DFT results

double perovskite Sr2MgMoO6 [I4/m] was studied in r2SCAN+rVV10, where its mean atomic volume equals 12.2 Å³/atom. Experimentally, Sr2MgMoO6 (P-1) has a volume of 12.29 Å³/atom (diffraction).